Task: estimate the r2SCAN meta-GGA result for MgYScPd₂ (space group No. 119) (remark: without LO-TO splitting).
Answer: maximum zone-center phonon frequency (no LO-TO splitting) 327 cm-1

Q: What does r2SCAN meta-GGA give for MgHgZn₂S₄ (space group No. 160) (+1.2% biaxial strain in the (0001) plane)?
A: The mean atomic volume is 22.2 Å3/atom.

Q: What does DFT (PBEsol) give for Ca2SeF2 (space group I4/mmm)?
A: The stiffness matrix element C13 is 32.65 GPa, the stiffness matrix element C33 is 123.4 GPa, the stiffness matrix element C44 is 15.28 GPa, the isotropic Poisson ratio (VRH) is 0.308, the polycrystalline P-wave velocity is 5.199 km/s and the polycrystalline transverse sound velocity is 2.736 km/s.

Task: estimate the HSE06 hybrid DFT result for BaNiZnBr₆ (space group No. 149).
Answer: theoretical bandgap 3.67 eV

Task: estimate the SCAN0 result for magnesium ditelluride (MgTe₂) (space group No. 58).
Answer: theoretical smallest direct gap 2.339 eV

Q: What does DFT-LDA give for Ga5AlN2As4 (space group P3m1)?
A: The theoretical bandgap is 0.00 eV.

Task: estimate the DFT (PBEsol) result for LiSbSe₂ (space group No. 166) (remark: without LO-TO splitting).
Answer: maximum zone-center phonon frequency (no LO-TO splitting) 246 cm-1

Task: estimate the MACE-MPA-0 (machine-learned potential) result for CaTlO₆Br (space group No. 149) (remark: without LO-TO splitting).
Answer: maximum zone-center phonon frequency (no LO-TO splitting) 559 cm-1

Task: estimate the rVV10 result for HfPt₂S₂Se₄ (space group No. 12).
Answer: m_h* (harmonic average over directions) 0.609 m₀

Task: estimate the r2SCAN meta-GGA result for Ca2Mg2SnGe (space group Imma) (remark: doubtful: the gap is so narrow that the bands may be inverted).
Answer: m_h* (harmonic average over directions) 0.261 m₀

Task: estimate the r2SCAN meta-GGA result for PtN2 (space group Pa-3) (-0.75% uniaxial strain along [001]).
Answer: theoretical bandgap 1.68 eV

Q: What does r2SCAN meta-GGA give for SrTiO3 (space group R-3)?
A: The mean atomic volume is 13.2 Å3/atom.
In the lab, SrTiO3 (Pm-3m) shows a volume of 11.91 Å³/atom (diffraction).

Q: What does r2SCAN meta-GGA give for NiAs-type niobium monosulfide (+1.5% biaxial strain in the (10-10) plane)?
A: The theoretical bandgap is 0.00 eV.

Q: What does PET-OMat-S (machine-learned potential) give for TiZrIn (space group No. 194) (remark: without LO-TO splitting)?
A: The maximum zone-center phonon frequency (no LO-TO splitting) is 225 cm-1.

Task: estimate the DFT (PBEsol) result for CaMgS₂ (space group No. 123).
Answer: bulk modulus 68 GPa

Q: What does HSE03 give for V₂Co (space group No. 140)?
A: The mean atomic volume is 12.2 Å3/atom.

Task: estimate the DFT-LDA result for Li₂GeSe₃ (space group No. 44).
Answer: lowest zone-center optical phonon frequency (negative if imaginary) 35.60 cm-1

Task: estimate the PET-OMAD-S (machine-learned potential) result for LaMo₂Si₂C (space group No. 123).
Answer: arithmetic mean of the Voigt and Reuss shear moduli 90.14 GPa, Young's modulus (Voigt–Reuss–Hill average) 227.5 GPa, stiffness matrix element C11 349.6 GPa, stiffness matrix element C12 81.37 GPa, stiffness matrix element C13 84.95 GPa and stiffness matrix element C33 248.8 GPa

Task: estimate the r2SCAN meta-GGA result for Hg2InAlI4 (space group P1) (remark: without LO-TO splitting).
Answer: maximum zone-center phonon frequency (no LO-TO splitting) 337 cm-1

Q: What does r2SCAN meta-GGA give for Ta₄NiIr₇ (space group No. 12)?
A: The distance from nickel to the closest atom in its first coordination shell is 2.694 angstrom and the longest Ni bond length in the first coordination shell is 2.744 angstrom.

Q: What does DFT-LDA give for Ta₂CN (space group No. 38)?
A: The density of states N(E) averaged over approximately E_F ± 0.4 eV is 0.344 states/eV per atom.

Task: estimate the BEEF-vdW result for Fe₂IrZn (space group No. 123).
Answer: density of states N(E) averaged over approximately E_F ± 0.2 eV 0.603 states/eV per atom, mean magnitude of the group velocity on the Fermi surface 4.164 10⁵ m/s, DOS spin polarization near E_F -27.92 % and maximum site-projected spin moment 2.793 μB

Task: estimate the HSE06 hybrid DFT result for TaPd3 (space group Fmmm).
Answer: density of states N(E) averaged over approximately E_F ± 0.4 eV 0.269 states/eV per atom

Q: What does DFT (PBEsol) give for LaZrCo₂Si₂ (space group No. 164) (-2% biaxial strain in the (0001) plane)?
A: The density of states N(E) averaged over approximately E_F ± 0.2 eV is 0.874 states/eV per atom, the elastic strain energy is 10.00 meV atom⁻¹ and the mean in-plane stress (negative in compression) is -4.173 GPa.

Task: estimate the PET-MAD-S 1.6 (machine-learned potential) result for ZrMoGe₂Sb₂ (space group No. 99).
Answer: arithmetic mean of the Voigt and Reuss shear moduli 74.35 GPa, Young's modulus (Voigt–Reuss–Hill average) 180.5 GPa, stiffness matrix element C11 159.8 GPa, stiffness matrix element C12 84.94 GPa, stiffness matrix element C13 57.47 GPa and stiffness matrix element C33 231.6 GPa

Q: What does rVV10 give for RuNO₂F₆ (space group No. 65) (at 1.5 GPa) (remark: doubtful: it relaxed to a cell whose proportions differ from the given one's by over 8%; without LO-TO splitting)?
A: The maximum zone-center phonon frequency (no LO-TO splitting) is 2319 cm-1.

Task: estimate the r2SCAN meta-GGA result for Hg4SSe3 (space group Cm).
Answer: cell length a 16.01 angstrom, lattice parameter b 4.328 angstrom, unit cell dimension c 7.489 angstrom, density ρ 7.756 g/cm^3, average nearest-neighbour interatomic distance 2.625 angstrom and β (conventional cell) 117.9 °

Q: What does r2SCAN meta-GGA give for AuAgF₆ (space group No. 148) (remark: doubtful: two programs disagree under PBEsol)?
A: The mean atomic volume is 16.8 Å3/atom.

Q: What does PET-OMat-S+D3(BJ) (machine-learned potential) give for barium bromoiodide (BaIBr) (space group No. 216)?
A: The highest zone-center phonon frequency of the computed cell is 103.3 cm-1 and the formation energy referenced to the Fm3̄m phases of BaI₂ and BaBr₂ is 26.12 meV atom⁻¹.

Task: estimate the DFT (PBEsol) result for TiPtAl (space group No. 194) (+2.4% uniaxial strain along [11-20]).
Answer: lowest zone-center optical phonon frequency (negative if imaginary) 75.09 cm-1

Task: estimate the r2SCAN+D3(BJ)+SOC result for In₂Ga₂As₃Sb (space group No. 156) (+1.6% uniaxial strain along [1-100]).
Answer: theoretical bandgap 0.00 eV

Q: What does AM05 give for RbAgC₂ (space group No. 123)?
A: The formation energy per atom is 0.42 eV/atom.